Task: estimate the DFT-r2SCAN result for the (10-12) surface of HfTaCN in P-3m1.
Answer: WF 3.66 eV

Q: What does DFT-r2SCAN give for a (100) slab of Mg3Ga2SiO8 in P4_332?
A: The surface energy is 1.34 J/m2.

In experiments on Al0.8Sc0.2N (alloy, P63mc), the band gap is 5.0 eV (film, absorption edge from spectroscopic ellipsometry).
Q: What does DFT-HSE06 give for ScAl4N5 in R3m?
A: The theoretical band-gap energy is 4.20 eV.

Task: estimate the DFT-r2SCAN result for Gd8Sc8W7TeO48 in P1.
Answer: D_calc 7.07 g/cm^3, energy relative to competing phases 31 meV atom⁻¹ and E_coh 6.75 eV atom⁻¹

Task: estimate the a fit to the RPA's screening (on r2SCAN's bands) result for TiNBr in P4/nmm.
Answer: range-separation parameter μ 1.21 Å⁻¹

Q: What does DFT-r2SCAN give for NaZrSe2 in I4_1/amd?
A: The net spin moment is 0.00 Bohr magnetons per atom.

Q: What does r2SCAN+rVV10 give for Cd2In3Mo2S4 in P-3m1?
A: The D_calc is 6.42 g/cm^3, the energy relative to competing phases is 62 meV atom⁻¹, the E_coh is 3.68 eV atom⁻¹ and the Fermi-level density of states is 0.28 per eV per atom.

Q: What does a photodiode's simulation (drift-diffusion, with HSE06's gap and AMSET on r2SCAN's bands) give for Ba8SrO9 in I4/mmm (wavelength: 248, thickness: 2000, diameter: 80, bias: 5, gap: HSE06, bands: semilocal)?
A: The photodiode f_3dB is 1.63 GHz, the quantum efficiency at a wavelength of 248 nm is 100 %, the η × f_3dB is 1.63 GHz and the photodiode saturation current density is 558.6 A/cm².

Q: What does DFT-HSE06 give for Ca2ZrTiO6 in P2_1/c?
A: The theoretical band-gap energy is 4.58 eV.

Task: estimate the DFT-r2SCAN result for a (0001) slab of CaSn2As2 in R-3m.
Answer: valence band maximum below the vacuum level 3.75 eV

Q: What does r2SCAN+U give for spinel nickel germanate?
A: The formation energy is -1.59 eV atom⁻¹.

In the lab, SrAl4O7 (β, orthorhombic, Cmme) shows a density of 4.84 g/cm³ (single crystal, X-ray density, phase prepared at high pressure).
Q: What does DFT-r2SCAN give for SrAl4O7 in C2/c?
A: The D_calc is 3.25 g/cm^3, the energy relative to competing phases is 13 meV atom⁻¹ and the E_coh is 6.32 eV atom⁻¹.

Task: estimate the r2SCAN+rVV10 result for NiAs-type magnesium telluride.
Answer: bulk elastic modulus 52 GPa

Task: estimate the DFT-r2SCAN result for NiPd3O8 in P4_332 (temperature: 300).
Answer: max. principal κL (300 K, BTE, r2SCAN) 54.43 W/m-K, isotopically pure average lattice thermal conductivity at 300 K (r2SCAN, BTE) 59.93 W/m-K, four-phonon (4ph) share of scattering among the phonons responsible for heat transport at 300 K from the Peierls–Boltzmann equation in r2SCAN 2.0 %, phonon MFP at 50% of cumulative κL at 300 K from the Boltzmann transport equation with r2SCAN 307.5 nm, BTE-calculated LTC along the a axis at 300 K using r2SCAN 54.43 W/m-K and lattice thermal cond. κ_latt ∥ b (T = 300 K, r2SCAN, Boltzmann eq.) 54.43 W/m-K

Q: What does r2SCAN+U give for PbV2O6 (lead metavanadate) in C2/m?
A: The net spin moment is 0.00 Bohr magnetons per atom.

Task: estimate the DFT-PBEsol result for Ba2Re2O9 in P2_12_12_1.
Answer: G-modulus 24 GPa and Young's modulus E 62 GPa

Q: What does r2SCAN+rVV10 give for Au2SbAsTe2 in Cc?
A: The mean atomic volume is 26.2 Å³ per atom.

Task: estimate the DFT-r2SCAN result for a (21-30) slab of InAlO3 in P6_3/mmc.
Answer: surface energy 1.44 J/m2

Q: What does DFT-r2SCAN give for PtGe2 (platinum digermanide) in Pnnm?
A: The bulk elastic modulus is 127 GPa.

Task: estimate the DFT-r2SCAN result for TiVO4 in Aem2.
Answer: D_calc 3.92 g/cm^3, energy relative to competing phases 96 meV atom⁻¹ and E_coh 6.32 eV atom⁻¹

Q: What does DFT-r2SCAN give for Fe3Rh in Fm-3m?
A: The mean atomic volume is 12.6 Å³ per atom.

Q: What does DFT-HSE06 give for KAs8O12(AsF6) in Pmmm?
A: The theoretical band-gap energy is 5.31 eV.

Task: estimate the r2SCAN+rVV10 result for NdTe (neodymium monotelluride) in Fm-3m.
Answer: spectral bandwidth of optical hyperbolicity 0.00 eV, C*ab 27, lightness in CIE L*a*b* colour space 50, CIELAB a* 24, b* value 12 and lowest plasma energy Ep over electric-field directions 5.82 eV

Task: estimate the r2SCAN+rVV10 result for YCo4Sn3Sb9 in R3 (temperature: 300).
Answer: max. principal κL (300 K, BTE, r2SCAN) 0.86 W/m-K, isotopically pure average lattice thermal conductivity at 300 K (r2SCAN, BTE) 0.85 W/m-K, four-phonon (4ph) share of scattering among the phonons responsible for heat transport at 300 K from the Peierls–Boltzmann equation in r2SCAN 22.2 %, phonon MFP at 50% of cumulative κL at 300 K from the Boltzmann transport equation with r2SCAN 4.3 nm, BTE-calculated LTC along the a axis at 300 K using r2SCAN 0.86 W/m-K and lattice thermal cond. κ_latt ∥ b (T = 300 K, r2SCAN, Boltzmann eq.) 0.86 W/m-K